Computed values

Formula, Space group, Theory, Remark, E_form [eV atom⁻¹], expt.
orthorhombic AgCuAs2Te2, "Pmn21, orthorhombic", PBE, -, -0.01, -
hexagonal Co6PtNi, "P-6m2, hexagonal", PBEsol, -, -0.04, -
cubic ZnMn2Se4, "Fd-3m, cubic", PBE, -, -0.50, -
hexagonal ordered Ge1.5Sn1.5N4, "P-6, hexagonal", PBE, doubtful: it includes the strain energy of another functional's geometry, 0.22, -
tetragonal LaPdAl3, "I4mm, tetragonal", PBE, -, -0.71, -
trigonal YGa2N3, "P-3m1, trigonal", LDA, -, -0.78, -
rhombohedral PbAl2ZrO6, "R32, rhombohedral", SevenNet-0+D3(BJ) (machine-learned potential), -, -2.66, -
SnTiSSe3, P3m1, PET-MAD-S 1.6+D3(BJ) (machine-learned potential), -, -0.90, -
VO2, Pnma, PBE, -, -2.40, "VO2 (distorted TiO2 type, P21/c): formation enthalpy = -718 kJ/mol"
tetragonal BaSrHfTiO6, "I-4, tetragonal", r2SCAN, doubtful: it includes the strain energy of another functional's geometry, -3.57, -
α-TiO, C2/m, RPBE, doubtful: it includes the strain energy of another functional's geometry, -2.30, "formation enthalpy = -542.6 kJ/mol (298 K, Kubaschewski thermochemical tables)"
orthorhombic NaSeH, "Pbcm, orthorhombic", RPBE, -, -0.61, "NaSeH (II, R-3m): formation enthalpy = -116.3 kJ/mol, or -0.4018 eV/atom"